Simulation summary

Q: What does TM give for Ta2AuAl [Cmm2, no. 35]?
A: The density of states N(E) averaged over approximately EF ± 0.2 eV is 0.510 states/eV per atom and the mean carrier speed at the Fermi energy is 3.976 10⁵ m/s.

Task: estimate the LDA result for In3AlNSb3 [Amm2, no. 38] (sheared by +3% between the [010] and [001] axes).
Answer: density of states N(E) averaged over approximately EF ± 0.2 eV 0.245 states/eV per atom, elastic strain energy 1.783 meV atom⁻¹ and shear stress component 0.721 GPa

Q: What does SOGGA11 give for Ti3MoN4 [P-6m2] (on the lattice of W3MoN4)?
A: The density of states N(E) averaged over approximately EF ± 0.2 eV is 0.735 states/eV per atom.

Task: estimate the r2SCAN result for ScMgPt2Al [I-4m2].
Answer: density of states N(E) averaged over approximately EF ± 0.2 eV 0.501 states/eV per atom

Q: What does WC give for BaLaPt2Bi2 [P-3m1, no. 164]?
A: The density of states N(E) averaged over approximately EF ± 0.2 eV is 0.470 states/eV per atom.

Task: estimate the HSE06 result for In3S [R-3m, no. 166] (keeping the In3Se lattice).
Answer: density of states N(E) averaged over approximately EF ± 0.2 eV 0.293 states/eV per atom and mean carrier speed at the Fermi energy 9.189 10⁵ m/s

Task: estimate the r2SCAN result for Rh3IrAl4 [P4/mmm, no. 123].
Answer: density of states N(E) averaged over approximately EF ± 0.2 eV 0.267 states/eV per atom

Task: estimate the mBEEF result for ZrNbGe2Sb2 [P4mm, no. 99].
Answer: density of states N(E) averaged over approximately EF ± 0.2 eV 0.285 states/eV per atom

Q: What does HSE06 give for Ge6SiC [P3m1] (+1.5% biaxial strain in the (0001) plane, other dimensions held)?
A: The density of states N(E) averaged over approximately EF ± 0.2 eV is 0.064 states/eV per atom, the elastic strain energy is 5.717 meV atom⁻¹ and the ⟨σ∥⟩ (tension positive) is 2.966 GPa.

In the lab, SrMnGe (P4/nmm) shows an ordered moment of 3.29 μB (powder, for Mn, neutron diffraction).
Q: What does PBEsol+SOC give for SrMnGe [P4/nmm, no. 129]?
A: The density of states N(E) averaged over approximately EF ± 0.2 eV is 0.671 states/eV per atom, the max. atomic spin moment ms is 2.287 μB and the maximum absolute site-resolved orbital moment m_orb is 0.026 μB.

Q: What does MS1 give for Ca2Au3 [P-3m1, no. 164]?
A: The density of states N(E) averaged over approximately EF ± 0.2 eV is 0.340 states/eV per atom.

Task: estimate the HISS result for tetragonal GeP.
Answer: density of states N(E) averaged over approximately EF ± 0.2 eV 0.163 states/eV per atom and mean carrier speed at the Fermi energy 18.20 10⁵ m/s